[r2SCAN] TlSe-type thallium indium diselenide: volume = 29 Å³/atom; vs expt.: volume 27.90 Å³/atom (diffraction)
[PBE] diboron trisulfide-I (remark: it relaxed far from the starting structure): volume = 27 Å³/atom; vs expt.: volume 20.04 Å³/atom (diffraction)
[revPBE+D3] KIn(TeO₃)₂ [Pnma]: volume = 16 Å³/atom; vs expt.: volume 16.01 Å³/atom (298 K, diffraction)
[B3LYP] infinite-layer LaNiO₂: volume = 14 Å³/atom
[MS2] Na [Im-3m]: volume = 37 Å³/atom; vs expt.: volume 37.98 Å³/atom (78 K, diffraction)
[r2SCAN0] CaPtO3 [Cmcm]: volume = 11 Å³/atom; vs expt.: volume 11.40 Å³/atom (diffraction)
[LDA] Li₂In₂SiSe₆ [Cc]: volume = 24 Å³/atom; vs expt.: volume 25.07 Å³/atom (296 K, diffraction)
[PBE0] TlGaTe₂ (thallium gallium telluride) [I4/mcm]: volume = 32 Å³/atom; vs expt.: volume 30.48 Å³/atom (diffraction)
[r2SCAN0] Ta3N5 [Cmcm]: volume = 13 Å³/atom; vs expt.: volume 12.73 Å³/atom (diffraction)
[r2SCAN+D4] L12 ZrRh₃: volume = 15 Å³/atom; vs expt.: volume 15.14 Å³/atom (diffraction)
[vdW-DF3-opt2] Cs₂CdGe₃Se₈ [P2₁2₁2₁]: volume = 31 Å³/atom; vs expt.: volume 31.10 Å³/atom (293 K, diffraction)
[r2SCAN0] MnB₄ (manganese tetraboride) [P2₁/c]: volume = 7 Å³/atom; vs expt.: MnB4 (C2/m): volume 7.33 Å³/atom (diffraction)